DFT results

Within WC, zinc-blende HgTe is found to have a volume per atom of 34.8 Å3/atom. Experimentally, it has a volume of 33.70 Å³/atom (diffraction).